First-principles data

## Cd2Zn4S3Se3 [P3m1, no. 156], neutral zinc interstitial (Zn_i), 48-atom cell, μ_i = μ_i(pure element)
r2SCAN+D4 results
remark: doubtful: it includes the strain energy of another functional's geometry
defect formation enthalpy ΔH_f: 2.34 eV

## AlB2-type CrB2 [P6/mmm]
hybrid DFT (HSE06) results
density of states within about 0.4 eV of the Fermi energy: 0.175 states/eV per atom
spin polarization P close to the Fermi level: 14.36 %
max. atomic spin moment m_s: 2.470 μ_B
experiment: ordered moment = 0.5 μB (for Cr, in a cycloidal order, by neutron scattering, on a very thin sample)

## Ca2GaAl2 [C2/m, no. 12], tin substituting for gallium (Sn_Ga), on 1 of 6 sublattice sites
rMS-RPBEl results
remark: doubtful: it includes the strain energy of another functional's geometry
substitution energy: -0.10 eV

## Ca3Pd2Ga3Ge [P31m, no. 157]
DFT (PBEsol) results
density of states within about 0.4 eV of the Fermi energy: 0.399 states/eV per atom

## Pb2CdSTe2 [P-3m1], (11-20) surface, 8.7 Å film
DFT (r2SCAN) results
VBM depth below vacuum: 4.97 eV

## NiCuAl2 [Fm-3m]
PET-OMat-S (machine-learned potential) results
V/N: 12.5 A^3/atom

## WMnPd14 [P4/mmm, no. 123], neutral palladium monovacancy (V_Pd) (site 4 of 5), periodic cell with 32 atoms
HISS results
max. atomic spin moment m_s: 4.523 μ_B

## CdZnGeO4 [Cm], neutral F interstitial, 28-atom cell
PBE0 results
calculated width of the largest electronic gap close to E_F: 2.136 eV
calculated HOMO-LUMO gap: 0.581 eV
total spin moment m_s of the cell: 1 μ_B
max. atomic spin moment m_s: 0.219 μ_B

## Fe3As(111) slab [Pm-3m, no. 221], 8.3 Å thick
MS-B86bl results
work function φ: 4.26 eV

## BaTiNiAs2 [I-4m2, no. 119]
DFT (r2SCAN) results
unit-cell parameter a: 4.020 angstrom
c lattice constant: 13.47 angstrom
theoretical density: 6.007 g/cm^3
average nearest-neighbor distance ⟨d_NN⟩: 2.661 angstrom
min. internuclear distance: 2.466 angstrom

## ordered ZrS1.75Se0.25, chlorine substituting for sulfur (Cl_S) (site 3 of 3) in a sheet, on 1 of 21 sublattice sites
hybrid DFT (HSE06) results
remark: doubtful: the k-mesh, or the interpolation on it, may be too coarse
work function φ: 5.25 eV

## TiRhCu2(100) slab [I4/mmm, no. 139], 7.1 Å thick
rVV10 results
work function φ: 4.70 eV

## MgTi5N6 [C2/m, no. 12], tungsten substituting for titanium (W_Ti) (site 3 of 3), on 1 of 15 sublattice sites
HSEsol results
density of states within about 0.4 eV of the Fermi energy: 0.225 states/eV per atom

## Y3ScAg2 [P4/mmm, no. 123]
PET-OMat-S (machine-learned potential) results
V/N: 25.6 A^3/atom

## Ta3Ru4Al [P4/mmm], (110) surface, 6.5 Å film
DFT (PBEsol) results
density of states within about 0.2 eV of the Fermi energy: 0.720 states/eV per atom

## RbTlI2 [R3m], (11-20) surface, 9.8 Å film
hybrid DFT (HSE06) results
average nearest-neighbor distance ⟨d_NN⟩: 3.406 angstrom
vertical distance between the film's topmost and bottommost nuclei: 7.487 angstrom
min. internuclear distance: 3.326 angstrom

## Mg2Ni4C(001) slab [I4_1/amd, no. 141], 5.6 Å thick
DFT (r2SCAN) results
average nearest-neighbor distance ⟨d_NN⟩: 2.080 angstrom
vertical distance between the film's topmost and bottommost nuclei: 4.019 angstrom
min. internuclear distance: 1.788 angstrom

## TaPd2 [Immm]
r2SCAN+SOC results
density of states within about 0.4 eV of the Fermi energy: 0.560 states/eV per atom

## D019 Ni3In(0001) slab, 4.2 Å thick
optB88-vdW results
remark: doubtful: it includes the strain energy of another functional's geometry
specific surface energy: 1.62 J/m2

## Ti8In(100) slab [I4/mmm, no. 139], 17.7 Å thick
hybrid DFT (HSE06) results
density of states within about 0.2 eV of the Fermi energy: 0.817 states/eV per atom

## La3ZnN [R-3c], (11-20) surface, 3.5 Å film
DFT (r2SCAN) results
average nearest-neighbor distance ⟨d_NN⟩: 2.516 angstrom
vertical distance between the film's topmost and bottommost nuclei: 1.916 angstrom
min. internuclear distance: 2.302 angstrom

## NdSeF [P4/nmm]
DFT (PBEsol) results
max. atomic spin moment m_s: 2.999 μ_B

## silicon carbide(010) slab [Cm, no. 8], 5.9 Å thick
non-SCC DFTB (tight binding) results
specific surface energy: 0.51 J/m2
experiment: SiC (phase not stated): mean surface energy = 2.8 J/m² (ceramic)

## Lu4As2SbBi [P2/m]
DFT (r2SCAN) results
V/N: 25.8 A^3/atom